Computed values

Within PBE0@PBE, the (100) facet of CaH₄Sr (Pmn2₁, orthorhombic) (3.7 Å film) is found to have a calculated Eg^dir of 5.407 eV. Within PBE0@PBE, a free-standing 2D crystal of Ge₃I₈Sn (R3̄m, rhombohedral) (3 layers) is found to have a calculated Eg^dir of 3.268 eV. A free-standing 2D crystal of Bi₃SbSe₂Te₄ (Pm, monoclinic) (2 layers) was studied in HSE06@PBE, where its calculated Eg^dir equals 0.797 eV. Measurements on CSi (3C, F-43m) find a smallest direct gap of 6.0 eV (298 K). Within r2SCAN, 2H-CSi (P6₃mc, hexagonal) is found to have a calculated Eg^dir of 4.463 eV. Within HSE06@PBE, a (110) film of InSb (about 12 Å thick) is found to have a calculated Eg^dir of 0.899 eV. Within r²SCAN+rVV10, CdCl₆Ge (R3, rhombohedral) is found to have a calculated Eg^dir of 2.960 eV. Within revPBE, the (010) facet of AlAs₃GaIn (Cm, monoclinic) (6.2 Å film) is found to have a calculated Eg^dir of 0.881 eV. The (001) facet of AlO₄P (P2₁, monoclinic) (4.5 Å film) was studied in PBE0@PBE, where its calculated Eg^dir equals 8.155 eV. Experimentally, bulk O5Ta2 (Amm2) has a band gap of 4.0 eV (powder, diffuse reflectance). Within r2SCAN, the (100) facet of O₅Ta₂ (Cmmm, orthorhombic) (3.9 Å film) is found to have a calculated Eg^dir of 3.610 eV. Experimentally, AlN (F-43m) has a smallest direct gap of 5.93 eV (film, spectroscopic ellipsometry). layered hexagonal AlN was studied in PBE, where its calculated Eg^dir equals 3.453 eV. Experimentally, bulk InSe (P63/mmc) has a band gap of 1.34 eV (single crystal, 17 K, optical absorption edge). Within PBE+D3(BJ), a free-standing 2D crystal of β-InSe (3 layers) is found to have a calculated Eg^dir of 0.878 eV. The (112̄0) facet of GaIn₂P₃ (P3m1, trigonal) (4.1 Å film) was studied in PBE0@PBE, where its calculated Eg^dir equals 3.402 eV. When bulk LiMgN (alloy, Fm-3m) is measured, the band gap is 3.3 eV. Within PBEsol, the (001) facet of LiMgN (Pnma, orthorhombic) (12.5 Å film) is found to have a calculated Eg^dir of 0.609 eV. Within rev-vdW-DF2, a free-standing 2D crystal of S₃Se₃Sn₂Zr (Cm, monoclinic) (1 layer) is found to have a calculated Eg^dir of 0.735 eV. In the lab, bulk GaP0.2As0.8 (alloy, F-43m) shows a band gap of 1.65 eV (300 K, direct, electroreflectance). The (112̄0) facet of As₄Ga₅P (R3m, rhombohedral) (4.0 Å film) was studied in PBE, where its calculated Eg^dir equals 1.799 eV. In experiments on Cl6Cs2Sn (Fm-3m), the optical gap is 4.4 eV (cubic vacancy-ordered perovskite, powder, optical absorption). vacancy-ordered double perovskite Cl₆Cs₂Sn was studied in PBE, where its calculated Eg^dir equals 2.654 eV.